[DD-RSH-CAM] cubic CaRaBaSO6 (F-43m): theoretical band gap = 6.5 eV
[HISS] cubic CsVF3 (cesium vanadium fluoride) (Pm-3m): theoretical band gap = 6.1 eV
[HSEsol] orthorhombic ordered GaP0.25As0.75 (Amm2): theoretical band gap = 1.6 eV [experiment: GaP0.25As0.75 (alloy, F-43m): band gap = 1.72 eV (film, photoluminescence)]
[PBEsol] L10 MnPd (P4/mmm), -2.25% uniaxial strain along [110]: theoretical band gap = 0.0 eV
[evGW0@r²SCAN] half-Heusler PtTiGe (F-43m), at 12 GPa: theoretical band gap = 1.5 eV
[HSE06] tetragonal InKFr2H2F4 (I4/mmm), on the lattice of Fr2KBiH2F4: theoretical band gap = 5.9 eV
[WC] tetragonal ordered KAl0.5In0.5Te2 (I-42m): theoretical band gap = 1.2 eV
[PBEsol] ilmenite SnCdO3 (R-3), +2.4% biaxial strain in the (10-10) plane, other dimensions held: theoretical band gap = 0.8 eV [experiment: unstrained SnCdO3 (ilmenite, R-3): band gap = 3.07 eV]
[evGW@r²SCAN] monoclinic SnAg2SeSTe (Cc): theoretical band gap = 0.7 eV
[r2SCAN] anticotunnite Li2O: theoretical band gap = 6.7 eV [experiment: Li2O (Fm-3m): band gap = 8.0 eV (single crystal)]
[PBEsol] HfZrN2 (Pmma): theoretical band gap = 0.0 eV
[r2SCAN] tetragonal LaCo2B2 (lanthanum cobalt boride) (I4/mmm), -1% biaxial strain in the (001) plane: theoretical band gap = 0.0 eV [experiment: unstrained LaCo2B2 (I4/mmm): band gap = 0 eV (metallic, no gap)]
[PBEsol+U] NiWO4 (P2/c), +2% biaxial strain in the (001) plane (remark: not the ground state): theoretical band gap = 2.4 eV [experiment: unstrained NiWO4 (wolframite, P2/c): band gap = 2.97 eV]
[DD-RSH-CAM] monoclinic ordered Na0.5Li1.5SrS2 (Cm): theoretical band gap = 5.4 eV
[HSE06] cubic Rb2SCl6 (Fm-3m), +0.5% uniaxial strain along [111]: theoretical band gap = 2.9 eV
[LDA] In2Se5S (P1), +2% uniaxial strain along [001], other dimensions held: theoretical band gap = 0.3 eV
[HSE06] trigonal Co2Si2Ge (P-3m1), on the lattice of Co2Ga2Ge: theoretical band gap = 0.0 eV
[HSE06] tetragonal K2CsPO4 (I-42m), at 5 GPa: theoretical band gap = 6.1 eV
[HSE06] orthorhombic ordered Cs0.5Rb0.5NaTiO3 (Amm2), +1.2% uniaxial strain along [100]: theoretical band gap = 5.2 eV
[HSE06] tetragonal Ga2In3AgS4Se4 (P-4): theoretical band gap = 1.3 eV
[RS-DDH] orthorhombic Zn4BeSe3Te2 (Imm2), -0.5% uniaxial strain along [010]: theoretical band gap = 2.3 eV
[RS-DDH] orthorhombic GeN (Pnnm): theoretical band gap = 2.2 eV
[OFR2] VFe (Pm-3m): theoretical band gap = 0.0 eV
[r2SCAN] tetragonal Pt4GaSn intermetallic (P4/mmm): theoretical band gap = 0.0 eV
[HSE06] monoclinic ordered Ta0.75Nb0.25Pd2 (C2/m): theoretical band gap = 0.0 eV
[r2SCAN] InScGaY2N5 (Cm): theoretical band gap = 1.9 eV
[revPBE0] trigonal MgO (magnesium oxide) (P3m1), +1.2% shear strain between [1-100] and [11-20]: theoretical band gap = 6.0 eV [experiment: unstrained MgO (Fm-3m): band gap = 7.8 eV (direct)]
[r²SCAN+rVV10] triclinic ordered Si0.5Ge0.5TeI (P-1): theoretical band gap = 0.8 eV
[PBEsol] monoclinic NaLiSrBr4 (sodium lithium strontium bromide) (Cm): theoretical band gap = 4.2 eV
[GW (G0W0 from r²SCAN)] cubic CaZrCl6 (calcium zirconium chloride) (Fm-3m): theoretical band gap = 6.2 eV
[r²SCAN+rVV10] trigonal PtSeTe (P3m1): theoretical band gap = 0.0 eV
[AM05] cubic AgAuSn intermetallic (F-43m): theoretical band gap = 0.0 eV